PBE+D3(BJ) gives WMoS₂Se₂ (Cm) (-0.5% (100) biaxial strain) an energy relative to the unstrained structure of 0.867 meV per atom and a half-trace of the in-plane stress tensor (compression negative) of -1.309 GPa.
DFT (PBE) predicts that Pb₃Sn₂S₂Se₃ (R-3m) (+3% (10-10) biaxial strain) has an energy relative to the unstrained structure of 12.29 meV per atom and a half-trace of the in-plane stress tensor (compression negative) of 2.303 GPa.
MACE-MPA-0 (machine-learned potential) predicts that cubic perovskite cesium calcium tribromide (remark: without LO-TO splitting) has a highest phonon wavenumber at q = 0 (without LO–TO splitting) of 175 cm⁻¹.
MACE-MPA-0 (machine-learned potential) predicts that a 2D form of FeSe (ferrous selenide) (in-plane ε_xx = ε_yy = +1%) (remark: without LO-TO splitting) has a highest phonon wavenumber at q = 0 (without LO–TO splitting) of 274 cm⁻¹.
DFT (PBEsol) predicts that SrCaZr₂O₆ (P4/mmm) has an electron effective mass of 0.49 m_e.
revTPSS gives BSbO4 (P6422) an electron effective mass of 0.41 m_e.
r2SCAN meta-GGA gives ordered GaP₀.₅Sb₀.₅ (R3m) (with the lattice vectors of Ga₂PAs) a calculated energy gap of 0.00 eV.
DFT (PBE) predicts that rock-salt lanthanum monoantimonide (Fm-3m) has a N(E) within ~0.2 eV of E_F of 0.133 states/eV per atom, a G_VRH of 29.24 GPa, a VRH Young's modulus of 73.91 GPa, a c11 of 126.7 GPa, a c12 of 14.92 GPa and a c44 of 18.36 GPa.
As measured, BaMnO3 (P63/mmc) has a volume of 13.54 Å³/atom (diffraction). DFT (PBE) predicts that 2H-barium manganese trioxide (P6₃/mmc) has an average volume per atom of 14.1 Å^3/atom.
HSE06@PBE predicts that ZrSiC₂ (P6₃mc) (-3% equibiaxial strain in (10-10), other strain components zero) (remark: doubtful: the k-points may have missed a band edge, or a crossing of bands) has a calculated E_g (direct) of 1.331 eV.
r2SCAN meta-GGA gives PdAuSn8 (C222) (at 4 GPa) a calculated energy gap of 0.00 eV.
When unstrained HfO2 (phase not stated) is measured, the smallest direct gap is 5.9 eV. HSE06@PBE gives t-hafnium dioxide (-2% (110) biaxial strain) a calculated E_g (direct) of 6.445 eV.
DFT (PBEsol) predicts that Au₄NCl (I-4m2) (8 GPa) has a N(E) within ~0.2 eV of E_F of 0.220 states/eV per atom.
DFT (PBEsol) gives orthorhombic lead dichloride (+2.25% equibiaxial strain in (010), other strain components zero) (remark: doubtful) an electron effective mass of 1.10 m_e.
Measurements on ZrO2 (P21/c) find a volume of 11.74 Å³/atom (diffraction). DFT (PBE) predicts that ZrO2 (Pnma) has an average volume per atom of 21.5 Å^3/atom.
DFT (PBEsol) predicts that MgZn₇S₆Se₂ (P3m1) has an electron effective mass of 0.16 m_e.